HSE06@PBE predicts that Li2SrTaNbO7 (I4mm) has a calculated lowest direct band-gap energy E_dir of 4.003 eV. PBE0@PBE gives a sheet of AlN (+0.8% uniaxial strain along a shortest lattice vector) a calculated lowest direct band-gap energy E_dir of 5.556 eV. PBE predicts that ordered In4Sn0.5Si0.5O8 (P-1, triclinic) (at p = 6 GPa) has a calculated lowest direct band-gap energy E_dir of 1.308 eV. r²SCAN gives Cu3In2GaSe6 (P-4m2, tetragonal) ((001)-plane biaxial strain: +1%) (remark: doubtful: the gap is so narrow that the bands may be crossed or inverted) a calculated lowest direct band-gap energy E_dir of 0.017 eV. mBJ predicts that LiAgTa2O6 (R3, rhombohedral) ((0001)-plane biaxial strain: -3%) has a calculated lowest direct band-gap energy E_dir of 2.654 eV. PBE predicts that α-NaOH (Cmcm, orthorhombic) has a calculated lowest direct band-gap energy E_dir of 2.867 eV. GW (G0W0@PBE) gives ordered Sc0.5Al0.5N (P3m1, trigonal) a calculated lowest direct band-gap energy E_dir of 4.399 eV. PBE0@PBE gives HfSnS4 (Imma) (-2.25% biaxial strain in the (010) plane, other dimensions held) a calculated lowest direct band-gap energy E_dir of 1.558 eV. LDA gives ordered PbHf0.5Zr0.5O3 (Fm-3m, cubic) a calculated lowest direct band-gap energy E_dir of 2.309 eV. LDA gives ordered Sc0.5In0.5N (R-3m, rhombohedral) ((0001)-plane biaxial strain: -2.4%) a calculated lowest direct band-gap energy E_dir of 2.650 eV. LDA predicts that InB3N4 (P-43m, cubic) has a calculated lowest direct band-gap energy E_dir of 3.398 eV. HSE06@PBE predicts that PbCd6HgSe8 (Pm) (+0.5% biaxial strain in the (001) plane) has a calculated lowest direct band-gap energy E_dir of 1.526 eV. WC gives HfOSe (F-43m, cubic) a calculated lowest direct band-gap energy E_dir of 0.943 eV. PBE0@PBE gives Al4AsP3 (P-43m) (on the lattice of Ga4AsP3) a calculated lowest direct band-gap energy E_dir of 2.608 eV. HSE06@PBE predicts that GaAlO3 (Cm, monoclinic) has a calculated lowest direct band-gap energy E_dir of 5.130 eV. In experiments on GaAlO3 (alloy, R-3c), the band gap is 6.45 eV (film, XPS energy-loss onset). PBE predicts that SiO2 (P6222) (at 5 GPa) has a calculated lowest direct band-gap energy E_dir of 5.858 eV. As measured, SiO2 (P42/mnm) at ambient pressure has an optical gap of 8.75 eV (single crystal, 290 K, optical absorption threshold).